We ran PBEsol on lanthanum scandium sulfide (La2ScS3) in Immm and found that its mass density is 5.263 g/cm³, its mean distance to the closest neighbouring atom is 2.733 Å, its unit-cell parameter a is 3.913 Å, its lattice parameter b is 5.659 Å, its lattice parameter c is 11.94 Å and its mean separation ⟨d⟩ between lanthanum and its 6 closest neighbors is 2.863 Å. When a N substitutional on O (next to 1 Cu) in copper scandium aluminum oxide (Cu2ScAlO4) in P-3m1 (1/16 substitution) is calculated with SevenNet-l3i5+D3(BJ) (machine-learned potential), the substitution energy E_sub is 4.2 eV. In the lab, bulk CsI3 (Pnma) shows a band gap of 1.79 eV (single crystal). When the (010) surface of cesium iodide (CsI3) in Pnma (6.8 Å thick layer) is calculated with PBEsol, the computed electronic band gap is 1.9 eV. When a neutral vacancy on the Ir sublattice in intermetallic IrCuAl4 in I422 (cell size N_atoms = 24) is calculated with PBEsol, the density of states within about 0.4 eV of the Fermi energy is 0.388 states/eV per atom. When the (101) surface of barium ruthenium phosphide (BaRu2P2) in I4/mmm (11.4 Å thick layer) is calculated with r2SCAN, the work function φ is 4.2 eV. We ran LDA on an As substitutional on Se (site 3 of 3) in ordered In0.75Ga0.25Te0.25Se0.75 in P3m1 (As doping level: 16.7%) (remark: doubtful) and found that its M_tot per cell is 0.000 μB and its largest on-site spin moment is 0.000 μB. We ran PBEsol+D3(BJ) on the (001) surface of potassium sodium telluride (KNaTe) in Pnma (18.7 Å thick layer) and found that its computed smallest direct gap is 1.807 eV. We ran PBEsol on a (001) thin film of intermetallic Hf2Au (thickness of about 12 Å, with substitution of the outermost Hf by Zr) and found that its density of states within about 0.2 eV of the Fermi energy is 1.141 states/eV per atom. When a B substitutional on Si (next to 4 Si) in ordered Si0.5Ge0.5 in P-3m1 ((0001)-oriented, in-plane biaxial strain of -1.2%, 1 of 16 sites doped) is calculated with PBE, the computed energy gap between occupied and unoccupied states is 0.000 eV. We ran LDA on a Mn substitutional on Fe (next to 4 B, 3 Co and 8 Fe) in iron cobalt boride (Fe3CoB2) in Fmm2 (16.7% Mn-doped, +1.6% (010) epitaxial strain ({110} in tetragonal indexing)) and found that its density of states within about 0.4 eV of the Fermi energy is 0.943 states/eV per atom, its near-E_F spin polarization is 3.08 %, its M_tot per cell is 10.24 μB and its largest on-site spin moment is 1.625 μB. When gallium aluminum nitride (GaAl2N3) in Cm is calculated with PBE, the atomic volume is 11 Å³/atom. We ran PBEsol on the (001) surface of zirconium sulfide (ZrS) in P4/nmm (21.4 Å thick layer) and found that its density of states within about 0.2 eV of the Fermi energy is 0.567 states/eV per atom. When neutral H at an interstitial site in ordered Ba0.75Sr0.25Si2 in R32 (24-atom host supercell, chemical potentials taken from the elemental phases) is calculated with PET-OMat-S (machine-learned potential), the formation energy is 0.2 eV. When a P substitutional on Si in Ge2Si in P2_1/m (1/8 substitution) is calculated with PBE, the unit-cell parameter a is 4.046 Å, the lattice parameter b is 6.530 Å, the lattice parameter c is 10.50 Å, the avg. dopant–NN distance (4 neighbors) is 2.428 Å and the change in average atomic volume is 0.252 %. When a P substitutional on Se in ordered WS1.5Se0.5 in P3m1 (1/4 substitution) is calculated with PBE+D3(BJ), the computed largest gap near E_F is 0.625 eV and the computed energy gap between occupied and unoccupied states is 0.000 eV. When the (010) surface of Be3ZnSTeSe2 in Cm (15.2 Å thick layer) is calculated with PBE, the surface energy γ is 0.6 J/m^2. Measurements on KCl (Fm-3m) find a volume of 31.08 Å³/atom (298 K, diffraction). We ran r2SCAN+D4 on B2 KCl and found that its atomic volume is 26 Å³/atom. We ran PBEsol on the (010) surface of ordered Sn0.5Ge0.5O2 in P2_12_12 (10.2 Å thick layer) and found that its EA is 6.2 eV. When the (111) surface of L12 NdPt3 (4.7 Å thick layer) is calculated with PBEsol, the surface energy γ is 1.4 J/m^2. When InTiF4 in P-43m is calculated with SevenNet-0 (machine-learned potential), the frequency of the lowest Γ-point optical mode (negative values denote imaginary frequencies) is 32.70 1/cm. Experiment gives SnTe (cubic, Fm-3m) an electron affinity of 4.5 eV (298 K). We ran LDA on the (001) surface of rock-salt SnTe (6.3 Å thick layer) and found that its EA is 3.7 eV. Experimentally, LaAlO3 (perovskite, R-3c) has a band gap of 5.6 eV. When LaAlO3 in I4/mcm is calculated with PW91, the computed smallest direct gap is 3.697 eV. When a Sn substitutional on B (3-fold site) in alpha-BiB3O6 (1/12 substitution) is calculated with r2SCAN+rVV10, the M_tot per cell is 1 μB and the largest on-site spin moment is 0.086 μB. We ran PBEsol on a neutral vacancy on the Zn sublattice in β1-NiZn (cell size N_atoms = 32) and found that its density of states within about 0.4 eV of the Fermi energy is 0.407 states/eV per atom. We ran PBE0@PBE on the (10-11) surface of lonsdaleite (C) in P63/mmc (8.7 Å film, hydrogen-capped) and found that its EA is 0.4 eV. We ran PET-OMat-S+D3(BJ) (machine-learned potential) on a neutral Hg-on-Se antisite defect in ordered Cd0.5Hg0.5Se0.5Te0.5 in P3m1 (36-atom host supercell, chemical potentials taken from the elemental phases) and found that its formation energy is 2.5 eV. We ran PET-OMat-S (machine-learned potential) on titanium vanadium oxide (Ti3VO8) in C2/m and found that its bulk modulus K is 207 GPa. We ran optB86b-vdW on R8 Ge in R-3 and found that its density of states within about 0.4 eV of the Fermi energy is 0.147 states/eV per atom. When titanium niobium carbide (TiNbC) in P3m1 is calculated with PBE (remark: doubtful: it includes the strain energy of another functional's geometry), the formation enthalpy is -0.6 eV per atom. We ran PBEsol on the (0001) surface of cobalt silicide (Co3Si) in P6_3/mmc (5.9 Å thick layer) and found that its work function φ is 5.1 eV. In experiments on MoS2 (P63/mmc), the electron affinity is 4 eV. We ran r2SCAN+D3(BJ) on a two-dimensional (2D) nanosheet of rhombohedral MoS2 (3-layer stack) (remark: doubtful) and found that its EA is 4.5 eV. When the (100) surface of SiGeN2O in P2_1 (9.7 Å thick layer) is calculated with HSE06@PBE, the computed smallest direct gap is 4.274 eV.